When VFeB (space group P-62m, No. 189) is calculated with GGA-PBEsol (remark: doubtful), the maximum local spin moment is 0.315 μB.
We ran GGA-PBE on scandium borate (ScBO3) (space group R-3c, No. 167) (lattice parameters set to GaBO3 values) and found that its average nearest-neighbor distance is 1.495 Å and its average Sc-site bond length (6 nearest neighbors) is 2.037 Å.
When niobium phosphide (NbP) (space group I41md, No. 109) (ε_[001] = +3%, uniaxial) is calculated with GGA-PBE, the ⟨ε_⊥⟩ is -0.769 %.
We ran GGA-PBEsol on NaCl-type tin selenide (under biaxial strain of -0.8% in the (001) plane) and found that its V/N is 25.8 A^3/atom. Experimentally, unstrained SnSe (Fm-3m) has a volume of 27.27 Å³/atom (diffraction).
We ran GGA-PBE on HfVO4 (space group P-421m) (no spin) (remark: doubtful: it includes the strain energy of another functional's geometry) and found that its ΔE with respect to the FM-initialized state is 175.8 meV per V atom.
We ran BLYP on W4VN5 (space group I4/m) (at 3 GPa) and found that its spin polarisation in the vicinity of the Fermi level is 56.02 %.
When YPd3Ge (space group P4mm, No. 99) is calculated with PET-MAD-S 1.6 (machine-learned potential), the second-order elastic constant C44 is 33.96 GPa.
We ran PBEsol+D3(BJ) on ordered In0.5Ga0.5 (space group Aem2, No. 39) (under uniaxial strain of +2.4% in the [001] direction, other dimensions fixed) and found that its density of electronic states g(E) within roughly 0.2 eV on either side of the Fermi level is 0.229 states/eV per atom.
When Mg2AsI (space group R3m, No. 160) (ε_[11-20] = -1.5%, uniaxial) is calculated with GGA-PBEsol, the lowest optical-branch frequency at the BZ center (negative for an imaginary mode) is 37.60 cm-1.
When β-CuPd is calculated with GGA-PBE, the intraband plasma frequency ω_p (isotropic average) is 5.678 eV and the directionally averaged resistivity–mean free path product is 9.792 10⁻¹⁶ Ω m².
We ran r²SCAN on In2AlSb3 (space group P3m1, No. 156) and found that its D_calc is 5.177 g/cm³, its average nearest-neighbor distance is 2.753 Å, its length of lattice vector a is 4.546 Å, its c lattice constant is 11.14 Å and its average Sb-site bond length (4 nearest neighbors) is 2.786 Å.
When Al5GaP6 (space group P31m) (+1.6% biaxial strain in the (0001) plane, other dimensions held) is calculated with r2SCAN+D3(BJ)-ATM, the lowest optical-branch frequency at the BZ center (negative for an imaginary mode) is 105.3 cm-1.